Computed values

Formula	Symmetry	Case	Functional	Remark	Result	experiment
Mg3CdSe4	P-43m	-	an optimally tuned hybrid with spin-orbit coupling	-	theoretical band gap 3.75 eV	-
CuCeLiTe4	P4/nmm	-	r²SCAN+rVV10	the magnetic order is undecided	largest atomic moment 0.98 μB; magnetisation 0.00 T; size of the spin polarisation at Fermi level 0.00 %; lead of parallel spins over the best other order -1 meV per magnetic atom	-
Cd2CaAs2	P-3m1	-	r²SCAN	-	shear modulus 33 GPa; Young's modulus 82 GPa	-
alpha-tellurium dioxide	-	-	r²SCAN	-	formation energy -1.06 eV per atom	formation enthalpy = -322.7 kJ/mol (298.15 K)
B-niobia	-	interstitial iron atom	the study of a defect (r²SCAN, against HSE06's band edges)	-	defect's formation energy in mid-gap, under the growth that favours it -2.66 eV; interstitial's formation energy in mid-gap, from its element -2.66 eV	-
CaYO4	Cm	-	r²SCAN	-	volume 13.9 Å³ per atom	-
AlHf2Si2(112) surface	Immm	-	r²SCAN	-	surface energy 1.51 J/m²	-
RhPdB	P21/m	-	r²SCAN+rVV10	-	formation energy -0.33 eV per atom	-
Mg15HgW8O40	Cm	-	r²SCANh	-	volume 12.1 Å³ per atom	-
BeMgTe2(102) surface	I-42d	-	the study of adsorption in HSE06 (starting from r²SCAN+rVV10's structures)	-	adsorption energy of H by HSE06 1.24 eV	-
NiGeO3	C2/c	-	r²SCAN+U+rVV10	-	theoretical band gap 2.61 eV	-
IrBa4O6	R-3c	-	HSE06	-	theoretical band gap 1.53 eV	-
In4CdSb4S	R3m	-	the study of doping limits (r²SCAN+rVV10, against HSE06's band edges)	-	n-type doping limit below the conduction-band bottom -0.17 eV; p-type doping limit above the valence-band top -0.33 eV	-
rock-salt zirconium mononitride	Fm-3m	element: Zr	r²SCAN, initial state alone	-	mean initial-state estimate of the Zr 3d5/2 binding energy 179.64 eV; range of the initial-state estimates of Zr 3d5/2 over the sites 0.00 eV	-
Ni2MgY2	P4/mbm	-	r²SCAN	-	formation energy -0.32 eV per atom	-
WTb16P15	Im-3m	-	PBEsol	-	volume 22.4 Å³ per atom	-
GaCuOS	P2_1/c	-	HSE06	-	net magnetic moment 0.00 μB per atom	-
In3Hf10Sb3	Fmm2	-	r²SCAN+rVV10	-	volume 21.4 Å³ per atom	-
aluminum antimonide (AlSb)	-	-	r²SCAN+rVV10	-	density 4.23 g/cm³; energy above competing phases -234 meV/atom; cohesive energy 3.50 eV/atom	density = 4.26 g/cm³ (300 K), cohesive energy = 652 kJ/mol (heats of formation)
Ag2CdSiTe3Se	Cm	-	r²SCAN+rVV10	-	net magnetic moment 0.00 μB per atom	-
Sc8ZrN6	R-3	interstitial F	r²SCAN	-	binding energy of one added F atom 5.41 eV; volume that one added F atom takes up -0.4 Å³; change of the cell's net moment with one F atom added 0.00 μB	-
MoCu2O4	Fddd	-	r²SCAN	-	formation energy -1.36 eV per atom	-
Tl2CsBS3	P2_1/m	-	r²SCAN+rVV10	-	density 5.59 g/cm³; energy above competing phases -15 meV/atom; cohesive energy 3.79 eV/atom	-
columbite-type magnesium metavanadate(110) surface	Pbcn	-	r²SCAN	-	surface energy 0.81 J/m²	-